Computed values

When Na₄SiO₄ (space group P1̄) is calculated with HSE06, the calculated Eg^dir is 5.13 eV.

We ran r2SCAN on AuCa₂Si (100) (space group C2/m) and found that its E_vac − EF is 2.60 eV.

When the 4H polytype of SiC containing 10^20.15 Al dopant atoms/cm³ after growth at 2200 °C with anion share 0.8 is calculated with HSE06 defect energies in mass action, the log10 of the free hole concentration p in cm⁻³ is 19.13, the log10 concentration at the solubility limit (at./cm³) is 20.27 and the thermodynamic supersaturation is -0.115 eV.

As measured, GaP (F-43m) has a formation enthalpy of -103 kJ/mol (from red phosphorus, at 298 K, by solution calorimetry in liquid tin). When zinc-blende GaP is calculated with r2SCAN, the enthalpy of formation is -0.53 eV/atom.